Q: What does r2SCAN give for Zr$_{2}$PTe$_{2}$ (R$\bar{3}$m)?
A: The bulk elastic modulus is 33 GPa.

Task: estimate the r²SCAN+U result for Fr$_{2}$RbCoF$_{6}$ (francium rubidium cobalt fluoride) (Fm$\bar{3}$m).
Answer: mass density 5.88 g/cc and E$_{compound}$ − E$_{competing}$ phases -38 meV atom⁻¹

Task: estimate the r2SCAN result for PaAuSi (protactinium gold silicide) (P$\bar{6}$m2).
Answer: atomic volume 20.4 Å³ per atom

Q: What does r2SCAN give for Ba$_{3}$Bi$_{2}$CrO$_{3}$ (barium bismuth chromium oxide) (P$\bar{6}$m2)?
A: The atomic volume is 26.3 Å³ per atom.

Task: estimate the r2SCAN result for V$_{2}$CdCs$_{2}$O$_{6}$Cl$_{2}$ (Cm).
Answer: atomic volume 21.2 Å³ per atom

Task: estimate the an optimally tuned hybrid with spin-orbit coupling result for GaAl$_{3}$N$_{4}$ (gallium aluminum nitride) (Pmn2$_{1}$).
Answer: calculated band gap 5.70 eV
As measured, Al0.75Ga0.25N (alloy, wurtzite, P63mc) has a band gap of 5.25 eV (film, 300 K, deep-UV photoluminescence).

Q: What does PBE+D3 give for As1 Bi1 Br5 Cl1 (No. 2)?
A: The atomic volume is 32.4 Å³ per atom.

Q: What does r2SCAN give for L12 Co$_{3}$V?
A: The modulus of elasticity in shear is 114 GPa and the Young's modulus E is 293 GPa.